Formula  Symmetry  Functional  Result  experiment
sodium mercury fluoride Na₃HgF₆  R3, rhombohedral  HSE06 hybrid DFT  sizes of the largest moments within atomic spheres (Hg) 0.34 μB; sizes of the largest moments within atomic spheres (F) 0.13 μB  -
manganese scandium oxide Mn₂ScO₆  P3̄1m, trigonal  HSE06 hybrid DFT  sizes of the largest moments within atomic spheres (Mn) 2.70 μB; sizes of the largest moments within atomic spheres (O) 0.38 μB  -
manganese iron oxide Mn₂FeO₄  C2/c, monoclinic  HSE06 hybrid DFT  sizes of the largest moments within atomic spheres (Mn) 4.02 μB; sizes of the largest moments within atomic spheres (Fe) 3.99 μB; sizes of the largest moments within atomic spheres (O) 0.16 μB  Mn2FeO4 (alloy, I41/amd): ordered moment 4.65 μB (for Mn, 10 K, neutron powder diffraction)
SrPtAsO₆  P312, trigonal  HSE06 hybrid DFT  sizes of the largest moments within atomic spheres (Pt) 0.37 μB; sizes of the largest moments within atomic spheres (O) 0.18 μB  -
cerium molybdenum fluoride CeMoF₆  P312, trigonal  HSE06 hybrid DFT  sizes of the largest moments within atomic spheres (Mo) 1.76 μB; sizes of the largest moments within atomic spheres (Ce) 0.94 μB  -
strontium calcium bismuth oxide Sr₂CaBiO₆  C2/m, monoclinic  HSE06 hybrid DFT  sizes of the largest moments within atomic spheres (O) 0.54 μB  -
rubidium sodium zinc fluoride Rb₂NaZnF₆  Fm3̄m, cubic  HSE06 hybrid DFT  sizes of the largest moments within atomic spheres (Zn) 0.30 μB; sizes of the largest moments within atomic spheres (F) 0.12 μB  -
silver manganese fluoride Ag₃MnF₈  C222, orthorhombic  HSE06 hybrid DFT  sizes of the largest moments within atomic spheres (Mn) 2.69 μB; sizes of the largest moments within atomic spheres (Ag) 0.31 μB; sizes of the largest moments within atomic spheres (F) 0.14 μB  -